{"formula": "ordered Si₂.₅Ge₀.₅P₄", "sg": "Cc, #9", "xc": "LDA", "hole mass (harmonic mean over directions) [m_e]": 1.288}
{"formula": "SnTi₃O₈", "sg": "P3m1, #156", "xc": "PBEsol", "density [g/cm³]": 2.130, "mean distance to the nearest neighbour [Å]": 1.808, "lattice constant a [Å]": 5.992, "lattice constant c [Å]": 9.785, "mean distance from the Ti site to its 4 nearest neighbours [Å]": 1.806}
{"formula": "ordered Ti₀.₅Hf₀.₅O₂", "sg": "Pmma, #51", "expt.": "Ti0.5Hf0.5O2 (Pbcn): density = 7.21 g/cm³", "xc": "PBE", "density [g/cm³]": 2.930, "mean distance to the nearest neighbour [Å]": 1.859, "lattice constant a [Å]": 6.133, "lattice constant b [Å]": 6.165, "lattice constant c [Å]": 8.704, "mean distance from the Hf site to its 4 nearest neighbours [Å]": 1.944}
{"formula": "α-cristobalite silicon(IV) oxide", "case": "uniaxially strained by -1% along [001]", "expt.": "unstrained SiO2 (cristobalite, P41212): static permittivity = 3.81 (ceramic, microwave frequency)", "xc": "PBE", "static dielectric constant": 4}
{"formula": "ordered In₀.₅Ga₀.₅S", "sg": "R3m, #160", "xc": "PBE+D3", "elastic constant C13 [GPa]": 13.13, "elastic constant C33 [GPa]": 36.02, "elastic constant C44 [GPa]": 12.80}
{"formula": "nickelous oxide", "sg": "P4₂/mmc, #131", "expt.": "NiO (R-3m): band gap = 4.0 eV (powder, O K-edge x-ray emission and absorption)", "xc": "PBE0", "calculated smallest direct gap [eV]": 3.065}
{"formula": "ordered VTa₀.₅Nb₀.₅O₄", "sg": "Imm2, #44", "xc": "PET-OMat-S (machine-learned potential)", "lowest optical phonon at the zone centre (negative if imaginary) [cm⁻¹]": 96.16}
{"formula": "PbCdSSe", "sg": "R3m, #160", "case": "+3% equibiaxial strain in (0001), other strain components zero", "xc": "LAK", "hole mass (harmonic mean over directions) [m_e]": 0.650}
{"formula": "Pt₃Pd₄NiSi₈", "sg": "Pm, #6", "xc": "LDA", "volume [Å³ per atom]": 14}
{"formula": "delta-tantalum(III) nitride", "sg": "Fm3̄m, #225", "xc": "AM05", "density of states within about 0.2 eV of the Fermi level [states/eV per atom]": 0.407}
{"formula": "SnTeO₄", "sg": "Cmmm, #65", "case": "at a pressure of 15 GPa", "xc": "PBEsol", "calculated smallest direct gap [eV]": 1.890}
{"formula": "Bi₂TeI", "sg": "R3̄m, #166", "case": "(0001) in-plane biaxial strain of -1.2%", "xc": "PET-MAD-S 1.6+D3(BJ) (machine-learned potential)", "volume [Å³ per atom]": 37}